DFT results

1. β-Si3N4, neutral Si self-interstitial, 28-atom cell: PBEsol theoretical widest gap near the Fermi level 1.822 eV, theoretical gap between filled and empty levels 0.934 eV [measured: undoped Si3N4 (amorphous): band gap = 5.0 eV (298 K)]
2. CaSc2SiN4 (space group Cmcm), O substituting for N (next to 1 Si), 1 in 16: HSE06 theoretical widest gap near the Fermi level 2.102 eV, theoretical gap between filled and empty levels 0.000 eV
3. orthorhombic ZnTeMoO6 (space group P2_12_12, No. 18), W substitutional on Mo, 1 in 4: TASK theoretical widest gap near the Fermi level 3.673 eV, theoretical gap between filled and empty levels 3.673 eV
4. monoclinic GeSiN2O (space group Pc, No. 7), F substitutional on O (next to 1 Ge and 1 Si), 1 in 8: HSE06 theoretical widest gap near the Fermi level 1.720 eV, theoretical gap between filled and empty levels 1.668 eV, net spin moment of the cell 1 μB, largest spin moment on one atom 0.184 μB
5. triclinic RbCrCl3 (space group P-1, No. 2), neutral Cl self-interstitial, 30-atom cell: HISS (remark: not the ground state; doubtful) theoretical widest gap near the Fermi level 2.808 eV, theoretical gap between filled and empty levels 2.808 eV
6. monoclinic ScGa4Al3N8 (space group Cm, No. 8): TASK theoretical widest gap near the Fermi level 3.994 eV, theoretical gap between filled and empty levels 3.994 eV
7. monoclinic Rb2NaMnO4 (space group P2_1/m, No. 11), S substitutional on O (site 1 of 3), 1 in 16: RS-DDH theoretical widest gap near the Fermi level 4.366 eV, theoretical gap between filled and empty levels 4.366 eV, net spin moment of the cell 8 μB, largest spin moment on one atom 1.685 μB
8. rhombohedral Bi2Te3, Se substitutional on Te (6-fold site), 1 in 21: DD-r²SCANH theoretical widest gap near the Fermi level 0.798 eV, theoretical gap between filled and empty levels 0.798 eV [measured: undoped Bi2Te3 (trigonal, R-3m): band gap = 0.13 eV]
9. tetragonal Ba2SrHf2O7 (space group I4/mmm, No. 139), neutral Hf monovacancy, 24-atom cell: PBEsol theoretical widest gap near the Fermi level 3.189 eV, theoretical gap between filled and empty levels 0.000 eV
10. tetragonal GaAl2N3 (space group I-4m2, No. 119), neutral N monovacancy (next to 4 Al), 54-atom cell: r²SCAN+D3(BJ) theoretical widest gap near the Fermi level 2.514 eV, theoretical gap between filled and empty levels 0.000 eV [measured: GaAl2N3 (alloy, P63mc): band gap = 4.87 eV (film, optical transmittance and reflectance)]
11. rhombohedral Ag2PbSnCl6 (space group R3, No. 146): HSE06 theoretical widest gap near the Fermi level 4.056 eV, theoretical gap between filled and empty levels 4.056 eV
12. wurtzite GaP (space group P6_3mc, No. 186), Te substitutional on Ga, 1 in 18: HSE06 (remark: doubtful: the moment doesn't fit the electron count, so bands are partly filled on this k-mesh) theoretical widest gap near the Fermi level 0.318 eV, theoretical gap between filled and empty levels 0.000 eV, net spin moment of the cell 0.750 μB, largest spin moment on one atom 0.186 μB [measured: GaP (wurtzite, P63mc): band gap = 2.13 eV (nanostructure, 4 K)]
13. monoclinic HgZn4S2Te3 (space group Cm, No. 8), neutral S-on-Te antisite defect (next to 1 Hg and 3 Zn), 30-atom cell: AM05 theoretical widest gap near the Fermi level 0.484 eV, theoretical gap between filled and empty levels 0.484 eV
14. tetragonal Ga4PAsSb2 (space group I-4, No. 82), Te substitutional on P, 1 in 4: HSE06 theoretical widest gap near the Fermi level 0.986 eV, theoretical gap between filled and empty levels 0.000 eV
15. B1 AlN, Cl substitutional on N, 3.7% Cl: HSE06 (remark: doubtful: the moment doesn't fit the electron count, so bands are partly filled on this k-mesh) theoretical widest gap near the Fermi level 4.556 eV, theoretical gap between filled and empty levels 0.000 eV, net spin moment of the cell 1.25 μB, largest spin moment on one atom 0.080 μB [measured: undoped AlN (wurtzite, P63mc): band gap = 6.23 eV]
16. Li10N3Br (space group P-6m2): sX-LDA theoretical widest gap near the Fermi level 2.120 eV, theoretical gap between filled and empty levels 2.120 eV